When BaZnO2 (barium zinc oxide) (space group Cmcm, no. 63) (biaxial ε∥ = -1%, (010) plane) is calculated with PBEsol+D3(BJ), the theoretical smallest direct gap is 2.405 eV. When YTiCu (space group P4/nmm, no. 129) is calculated with LDA (remark: doubtful: it includes the strain energy of another functional's geometry), the formation energy is -0.05 eV/atom. When Hf2ZrTiN4 (space group Pmm2, no. 25) is calculated with PBEsol+SOC, the density of states within about 0.2 eV of the Fermi level is 0.348 states/eV per atom. We ran r2SCAN on Si2CGe (space group P63mc, no. 186) (biaxial ε∥ = -2.25%, (0001) plane) and found that its density of states within about 0.2 eV of the Fermi level is 0.190 states/eV per atom, its energy relative to the unstrained cell is 11.28 meV/atom and its mean in-plane stress, positive in tension is -5.632 GPa. We ran r2SCAN on CsBeBr2Cl (space group Cmc21, no. 36) and found that its electron effective mass is 0.38 m_e. We ran r2SCAN on La3As2Se (space group C2/m) and found that its lattice constant a is 7.546 Å, its lattice constant b is 13.10 Å, its lattice constant c is 4.360 Å, its density is 6.093 g/cm³, its mean distance to the nearest neighbour is 3.059 Å and its mean distance from As to its 6 nearest neighbours is 3.069 Å. When NbWCN (space group I41md, no. 109) is calculated with PBEsol, the volume is 10.5 Å³/atom. When Ba2CdTe2F2 (space group P-4m2) is calculated with SevenNet-0 (machine-learned potential), the shear modulus (Hill average) is 13.07 GPa, the Young's modulus (Hill average) is 34.79 GPa, the elastic constant C11 is 57.80 GPa, the elastic constant C12 is 23.85 GPa, the elastic constant C13 is 26.70 GPa and the elastic constant C33 is 41.45 GPa. When TiMoPd (space group P4/nmm, no. 129) is calculated with SCAN (remark: doubtful: it includes the strain energy of another functional's geometry), the formation energy is -0.48 eV/atom. Measurements on SrSiO3 (C2/c) find a volume of 14.92 Å³/atom (293 K, diffraction). We ran LDA on SrSiO3 (strontium metasilicate) (space group Pm-3m, no. 221) and found that its volume is 9.6 Å³/atom. We ran MACE-MPA-0 (machine-learned potential) on CsH2PO3S (space group Cm, no. 8) and found that its shear modulus (Hill average) is 8.96 GPa, its Young's modulus (Hill average) is 22.94 GPa, its Poisson's ratio (Hill average) is 0.280, its longitudinal speed of sound in a polycrystal is 3.201 km/s, its transverse speed of sound in a polycrystal is 1.770 km/s and its elastic Debye temperature is 224.7 K. We ran HSE06 on ZnSiO3 (zinc metasilicate) (space group R3c, no. 161) and found that its electron effective mass is 0.34 m_e. When AuInSn (space group F-43m, no. 216) is calculated with r2SCAN, the volume is 24.4 Å³/atom. We ran PBEsol on Sc3In2AlN6 (space group P2/m, no. 10) and found that its transverse speed of sound in a polycrystal is 4.790 km/s and its elastic Debye temperature is 705.6 K. We ran SOGGA on MgBe3Se4 (space group P-43m, no. 215) and found that its volume is 18.9 Å³/atom. When Y3ScAu4 (space group P4/mmm) is calculated with LDA (remark: doubtful: it includes the strain energy of another functional's geometry), the formation energy is -0.85 eV/atom.